Formula  Space group  Case  Functional  Remark  Highest zone-center phonon [cm⁻¹]  experiment
ceria (ceric oxide)  Fm-3m  +4.5% uniaxial strain along [111], other dimensions held  DFT-PBE  without LO-TO splitting  392  unstrained CeO2 (fluorite, Fm-3m): highest zone-centre phonon 465 cm⁻¹
MgCdSSe  P3m1  -  DFT-PBE  without LO-TO splitting  349  -
VGaCa2O6  P2_1/c  -  CHGNet 0.3.0 (machine-learned potential)  without LO-TO splitting  796  -
YCoGa5  P4/mmm  at 1.5 GPa  DFT-PBE  without LO-TO splitting  253  -
monoclinic indium(II) selenide  -  -  PBE+D3(BJ)  without LO-TO splitting  213  InSe (gamma (layered), R3m): highest zone-centre phonon 227 cm⁻¹ (Raman)
Ti2SrSi2  P-3m1  -  PET-OMat-S (machine-learned potential)  without LO-TO splitting  317  -
TaW5  Cmmm  -  MACE-MPA-0 (machine-learned potential)  without LO-TO splitting  199  -
GeSi11  Cm  -  MACE-MPA-0 (machine-learned potential)  without LO-TO splitting  413  -
Ni2Mn  I4/mmm  -  PET-OMat-S (machine-learned potential)  without LO-TO splitting  261  -
Al3As2Bi  P3m1  -  DFT-PBE  without LO-TO splitting  346  -
HgK4As2  R-3m  -  PBE+D3  without LO-TO splitting  221  -
Ga5AlSe6  -  2D sheet, -0.75% biaxial strain in its plane  PET-MAD-S 1.6+D3(BJ) (machine-learned potential)  without LO-TO splitting  392  -
LaLuAl2O6  P4/mmm  -  SevenNet-0 (machine-learned potential)  without LO-TO splitting  853  -
AlGaPSb  Pmm2  on the lattice of GaAlAsSb  DFT-PBE  without LO-TO splitting  341  -
InAgNi  P3m1  -  SevenNet-0 (machine-learned potential)  without LO-TO splitting  167  -
V3CrO8  C2/m  -  PET-OMat-S (machine-learned potential)  without LO-TO splitting  631  -
MnCu2Al Heusler alloy  Fm-3m  -  PET-OMat-S (machine-learned potential)  without LO-TO splitting  276  -
trigonal BaSi2  P-3m1  -4.5% biaxial strain in the (0001) plane  PET-MAD-S 1.6 (machine-learned potential)  without LO-TO splitting  488  BaSi2 (orthorhombic, Pnma): highest zone-centre phonon 486 cm⁻¹ (film, Raman microscopy)
HgCdAsF  R3m  -  PET-MAD-S 1.6 (machine-learned potential)  without LO-TO splitting  291  -
GaYScN3  P3m1  on the lattice of ScInGaN3  DFT-PBEsol  without LO-TO splitting  647  -
TaSbO5  Pm  -  DFT-PBEsol  without LO-TO splitting  870  -
AlIn2As3  Imm2  on the lattice of In2AlP3  DFT-PBEsol  without LO-TO splitting  392  -
BiTl2K  Fm-3m  -  DFT-PBE  without LO-TO splitting  114  -
CdI2-type hafnium(IV) selenide  -  +2.25% shear strain between [11-20] and [0001]  PET-MAD-S 1.6+D3(BJ) (machine-learned potential)  without LO-TO splitting  225  -